## Ga₂SeTe₂ (space group Cc)
DD-r²SCANH results
calculated maximum gap around the Fermi energy: 2.215 eV
calculated E_gap (HOMO-LUMO): 2.215 eV
experimental value: Ga2SeTe2 (defect zincblende with ordered vacancy planes, F-43m): band gap 1.22 eV (optical transmission and reflectance)

## Pb3Sn2Se2Te3 (space group R3m), Cl substituting for Se (next to 6 Pb), 16.7% Cl
LDA results
remark: doubtful: the cells may differ in a second way, such as a distortion that only some of them made, so their differences needn't come from the stated change
calculated maximum gap around the Fermi energy: 0.297 eV

## MgPbF6 (space group R-3)
r2SCAN results
calculated maximum gap around the Fermi energy: 4.976 eV
calculated E_gap (HOMO-LUMO): 4.053 eV

## Zn₇SSe₆ (space group Imm2)
r²SCAN+D4 results
calculated maximum gap around the Fermi energy: 1.961 eV
calculated E_gap (HOMO-LUMO): 1.961 eV

## CsClF₆ (space group R-3m), sulfur dopant on a chlorine site, site fraction 1/4
PBEsol results
calculated maximum gap around the Fermi energy: 2.131 eV
calculated E_gap (HOMO-LUMO): 0.000 eV

## LiCu₂SbSe₄ (space group I-42m), lead dopant on an antimony site, site fraction 1/4
HSE06 results
calculated maximum gap around the Fermi energy: 0.795 eV
calculated E_gap (HOMO-LUMO): 0.000 eV

## BaZn2B2O6 (space group P-1), Al substituting for Zn, 1 in 6
DD-RSH-CAM results
calculated maximum gap around the Fermi energy: 3.424 eV
calculated E_gap (HOMO-LUMO): 2.956 eV
net magnetic moment of the simulation cell (spin only): 1 μB
maximum local spin moment: 0.233 μB

## tetragonal AGS, germanium dopant on a sulfur site, site fraction 1/16
TPSS results
calculated maximum gap around the Fermi energy: 0.403 eV
calculated E_gap (HOMO-LUMO): 0.255 eV
experimental value: undoped AgGaS2 (I-42d): band gap 2.7 eV

## stannite copper zinc tin sulphide, tungsten dopant on a tin site, site fraction 1/5
ωB97X results
calculated maximum gap around the Fermi energy: 5.697 eV
calculated E_gap (HOMO-LUMO): 5.697 eV
net magnetic moment of the simulation cell (spin only): 2 μB
maximum local spin moment: 1.453 μB

## Na2NiPbO4 (space group P2/m), F substituting for O (next to 3 Na, 2 Ni and 1 Pb), 25% F
optB86b-vdW results
calculated maximum gap around the Fermi energy: 1.037 eV
calculated E_gap (HOMO-LUMO): 0.000 eV

## sodium yttrium silver iodide (Na₂YAgI₆) (space group R3), neutral iodine vacancy (3-fold site), supercell of 30 atoms
HSE06 results
calculated maximum gap around the Fermi energy: 3.562 eV
calculated E_gap (HOMO-LUMO): 0.212 eV
net magnetic moment of the simulation cell (spin only): 1 μB
maximum local spin moment: 0.175 μB

## gallium telluride (Ga₇Te₁₀) (space group R32)
HSE06 results
calculated maximum gap around the Fermi energy: 1.546 eV
calculated E_gap (HOMO-LUMO): 1.546 eV

## cesium lithium yttrium bromide (CsLi₂YBr₆) (space group P1), cadmium dopant on a lithium site (site 2 of 2), site fraction 1/6
DSH results
calculated maximum gap around the Fermi energy: 3.113 eV
calculated E_gap (HOMO-LUMO): 2.851 eV
net magnetic moment of the simulation cell (spin only): 1 μB
maximum local spin moment: 0.424 μB

## Cd₄Zn₃SeS₆ (space group C2), pair in the close arrangement
HISS results
calculated maximum gap around the Fermi energy: 2.696 eV
calculated E_gap (HOMO-LUMO): 2.696 eV

## Sn₂GeSi (space group I-42d), neutral antisite germanium on the tin sublattice, supercell of 32 atoms
HISS+SOC results
calculated maximum gap around the Fermi energy: 0.736 eV
calculated E_gap (HOMO-LUMO): 0.736 eV

## K₂MoO₃S (space group C2/m), neutral oxygen vacancy (2-fold site), supercell of 28 atoms
mBEEF results
remark: doubtful
calculated maximum gap around the Fermi energy: 1.706 eV